* CsN3 (R-3m, #166): r²SCAN (remark: doubtful) hole conductivity effective mass (directional harmonic mean) 2.471 mₑ
* ordered Si0.5Ge0.25Sn0.25 (Fmm2, #42): PET-OMat-S (machine-learned potential) volume per atom 26.1 A^3/atom
* Be2PN3 (Cmc2_1, #36), +0.75% uniaxial strain along [001]: MACE-MPA-0 (machine-learned potential) volume per atom 8.0 A^3/atom
* La3Ni2Au (P4/mmm, #123): BEEF-vdW bulk modulus K 62 GPa
* ordered In0.5Al0.5P0.5As0.5 (Pmm2, #25), -1.5% uniaxial strain along [001]: rMS-RPBEl volume per atom 24.6 A^3/atom
* K2GeBr4 (C2/m, #12): r²SCAN wavenumber of the lowest-lying optical phonon at the Brillouin zone centre (negative if imaginary) -71.62 cm^-1
* SrOs2O6 (P-31m, #162): RPA@r2SCAN formation energy from the elements -1.49 eV per atom
* Au2ZnSb (R3m, #160): HSE06 electronic DOS in a window of about ±0.2 eV centered on the Fermi energy 0.297 states/eV per atom, Fermi velocity averaged over the Fermi surface 10.52 10⁵ m/s
* Ba3Sb2O8 (R-3m, #166), -1.2% biaxial strain in the (0001) plane: r²SCAN (remark: without LO-TO splitting) highest optical phonon frequency at Γ 772 cm^-1
* Zr3TaN (Pm-3m, #221): PBEsol bulk modulus K 168 GPa
* Ti5Co (P4/mmm, #123): PBEsol (remark: without LO-TO splitting) highest optical phonon frequency at Γ 298 cm^-1
* Cu2MgGeSe4 (I-4, #82): r²SCAN calculated direct band gap 0.519 eV
* omega-Ti, -0.75% uniaxial strain along [0001]: HSE06 calculated energy gap 0.00 eV [measured: unstrained Ti (P63/mmc): band gap 0 eV (a metal, no gap)]
* TiCuAu (I4mm, #107): rev-vdW-DF2 electronic DOS in a window of about ±0.2 eV centered on the Fermi energy 0.635 states/eV per atom, Fermi velocity averaged over the Fermi surface 1.953 10⁵ m/s, spin polarization ratio near the Fermi energy 13.01 %, largest atomic spin magnetic moment 0.243 Bohr magnetons
* Ca2AlF8 (C2/m), +3% shear strain between [100] and [010]: HSE06 wavenumber of the lowest-lying optical phonon at the Brillouin zone centre (negative if imaginary) 89.69 cm^-1
* In3Au6Bi2Sb (P1, #1): HISS+SOC calculated energy gap 0.00 eV